ZrTiO4 (space group Pmn21), (100) surface, 5.8 Å film by HSE06 → calculated band gap 5.80 eV; vs observed: bulk ZrTiO4 (alloy, Pbcn): band gap = 3.65 eV (diffuse reflectance at room temperature)
Bi3SbTe6 (space group Cm), sheet, 2 layers by PBE+D3 → calculated band gap 0.50 eV
palladium ditelluride, (10-10) slab, thickness ~11 Å, P replacing the outermost Te atoms by PBE → calculated band gap 0.00 eV
LaAu, (110) slab, thickness ~10 Å, Y replacing the outermost La atoms by PBEsol → calculated band gap 0.00 eV
NiAs-type PtSb (space group P63/mmc), (10-10) surface, 7.3 Å film by PBE → calculated band gap 0.00 eV; vs observed: bulk PtSb (B8_1, P63/mmc): band gap = 0 eV (a metal, no gap)
SrAlSnH (space group P3m1), (11-20) surface, 4.5 Å film by r2SCAN → calculated band gap 0.52 eV
AuPt, (110) slab, roughly 8 angstroms thick by LDA → calculated band gap 0.00 eV
silver copper sulfide (space group Cmcm), (010) facet, t<sub>film</sub> = 10.1 Å by HSE06 → calculated band gap 1.30 eV; vs observed: bulk AgCuS (room-temperature orthorhombic (beta), Cmc21): band gap = 0.9 eV (optical diffuse reflectance)